ordered Ti₀.₂₅Zr₀.₇₅Co (No. 47) was studied in DFT-r2SCAN (remark: doubtful), where its cell parameter along the c axis equals 9.162 Å.
Experiment gives MoTe2 (P21/m) b = 3.469, c = 13.86 Å (1T' monoclinic, single crystal, 300 K, single-crystal x-ray diffraction, on the paper's own axes). Within r²SCAN+D3(BJ), MoTe2 (P21/m) (remark: doubtful) is found to have a cell parameter along the c axis of 14.00 Å.
As4 S1 Sc4 Zn1 (No. 160) (uniaxial [112̄0] strain of -1.5%) was studied in DFT-r2SCAN, where its cell parameter along the c axis equals 52.57 Å, its mass density equals 3.597 g/cm^3, its mean distance to the closest neighbouring atom equals 2.539 Å, its shortest center-to-vertex distance in the As coordination polyhedron equals 2.398 Å, its maximum distance from As to its first-shell neighbors equals 2.658 Å and its average transverse strain equals 0.560 %.
Within DFT-r2SCAN, Au3 Ba2 Ga1 In4 (No. 115) (ε_biax = -1.5% in the (100) plane) is found to have a cell parameter along the c axis of 10.98 Å, a mass density of 8.927 g/cm^3, a mean distance to the closest neighbouring atom of 2.912 Å, a shortest center-to-vertex distance in the In coordination polyhedron of 2.714 Å, a maximum distance from In to its first-shell neighbors of 2.827 Å and a relative change in the (100) interplanar spacing of 1.398 %.